{"formula": "Z-phase TaCrN", "case": "+1.5% biaxial strain in the (001) plane, other dimensions held", "xc": "rMGGAC", "near-Fermi-level density of states (DOS, window half-width ≈ 0.2 eV) [states/eV per atom]": 0.371}
{"formula": "NbF2Cl2", "sg": "P2/c, no. 13", "case": "at 4.5 GPa", "xc": "r2SCAN", "theoretical energy band gap [eV]": 0.00}
{"formula": "ordered NbW0.5Mo0.5", "sg": "C2/m, no. 12", "xc": "r2SCAN", "theoretical energy band gap [eV]": 0.00}
{"formula": "Ga2BiPO8", "sg": "Cmmm, no. 65", "xc": "SevenNet-0 (machine-learned potential)", "E_f [eV atom⁻¹]": -1.45}
{"formula": "Ge3SeTe2", "sg": "P3m1, no. 156", "case": "-1.2% biaxial strain in the (0001) plane", "xc": "r2SCAN", "volume [Å³ per atom]": 26.3}
{"formula": "SrCu2Sn", "sg": "R-3m", "xc": "PBEsol", "wavenumber of the lowest-lying optical phonon at the Brillouin zone centre (negative if imaginary) [1/cm]": 53.88, "basal-plane ρe-ph at 300 K [μΩ·cm]": 13.70, "phonon-limited electrical resistivity ρc at 300 K [μΩ·cm]": 44.30, "electron-phonon interaction constant lambda": 0.359, "electron mean free path at 300 K [nm]": 10.54}
{"formula": "Ta2GaC", "sg": "R3m", "xc": "GAM", "E_f [eV atom⁻¹]": -0.36}
{"formula": "Ca2BiTaO6", "sg": "R-3, no. 148", "xc": "r2SCAN+D3(BJ)-ATM", "remark": "without LO-TO splitting", "highest Γ-point phonon frequency [1/cm]": 763}
{"formula": "NbCu2", "sg": "I4/mmm, no. 139", "xc": "PET-OMat-S (machine-learned potential)", "volume [Å³ per atom]": 14.0}
{"formula": "ordered In0.5Ga0.5N", "sg": "P-4m2, no. 115", "case": "-1% biaxial strain in the (100) plane", "xc": "TASK", "theoretical Eg^dir [eV]": 1.163, "expt.": "In0.5Ga0.5N (alloy, wurtzite, P63mc): band gap 1.75 eV (film, 295 K, optical absorption)"}
{"formula": "MnZn3Te4", "sg": "P-42m, no. 111", "case": "-0.8% biaxial strain in the (110) plane", "xc": "revM11", "maximum local spin moment [μ_B]": 4.530}
{"formula": "ordered CdS0.8Se0.2", "sg": "R3m, no. 160", "xc": "HISS", "theoretical energy band gap [eV]": 2.09}
{"formula": "BaAuAgGe2", "sg": "I-4m2, no. 119", "xc": "r2SCAN", "basal-plane ρe-ph at 300 K [μΩ·cm]": 27.47, "phonon-limited electrical resistivity ρc at 300 K [μΩ·cm]": 14.17, "electron-phonon interaction constant lambda": 0.495, "electron mean free path at 300 K [nm]": 7.525}
{"formula": "PdCu4", "sg": "I4/m", "xc": "EAM (force field)", "wavenumber of the lowest-lying optical phonon at the Brillouin zone centre (negative if imaginary) [1/cm]": 134.7}
{"formula": "CeCuGe", "sg": "P6_3/mmc, no. 194", "case": "-1.6% biaxial strain in the (0001) plane", "xc": "PBEsol", "volume [Å³ per atom]": 19.5, "expt.": "unstrained CeCuGe (P63/mmc): volume 21.28 Å³/atom (diffraction)"}
{"formula": "Pd3Al", "sg": "I4/mcm, no. 140", "xc": "EAM (force field)", "remark": "doubtful", "bulk modulus B [GPa]": 153}
{"formula": "Y4AsBiSb2", "sg": "Cmmm, no. 65", "case": "-3.6% biaxial strain in the (001) plane", "xc": "MACE-MPA-0 (machine-learned potential)", "strain energy Es [meV/atom]": 29.25, "average in-plane stress (tensile positive) [GPa]": -4.752}
{"formula": "HfSnS2Te2", "sg": "P3m1", "xc": "HSE06+D3(BJ)", "volume [Å³ per atom]": 24.8}
{"formula": "Ba2Bi2O2Se3", "sg": "C2/m", "xc": "PBEsol", "E_f [eV atom⁻¹]": -1.56}
{"formula": "B2NP", "sg": "P-4m2, no. 115", "case": "+3% biaxial strain in the (110) plane", "xc": "r2SCAN", "a-axis lattice constant [Å]": 2.930, "unit-cell edge length c [Å]": 8.409, "crystal density [g/cm3]": 3.067, "nearest-neighbor distance averaged over all atoms [Å]": 1.779, "shortest B–neighbor distance in the first coordination shell [Å]": 1.702, "longest B–neighbour distance in the first coordination sphere [Å]": 1.915}
{"formula": "TaCu2Al", "sg": "Fm-3m, no. 225", "xc": "LDA", "average Fermi velocity [10⁵ m/s]": 3.640}
{"formula": "Cs3F2Br", "sg": "P-3m1, no. 164", "xc": "SevenNet-0+D3(BJ) (machine-learned potential)", "volume [Å³ per atom]": 33.2}
{"formula": "CsAuF6", "sg": "R-3m, no. 166", "case": "-0.5% biaxial strain in the (0001) plane", "xc": "r2SCAN", "remark": "without LO-TO splitting", "highest Γ-point phonon frequency [1/cm]": 628, "expt.": "unstrained CsAuF6 (R-3): highest zone-centre phonon 640 cm⁻¹ (powder, infrared absorption)"}
{"formula": "K2CuIrH6", "sg": "P-3m1, no. 164", "case": "+1% biaxial strain in the (0001) plane, other dimensions held", "xc": "MACE-MPA-0+D3(BJ) (machine-learned potential)", "remark": "without LO-TO splitting", "highest Γ-point phonon frequency [1/cm]": 1896}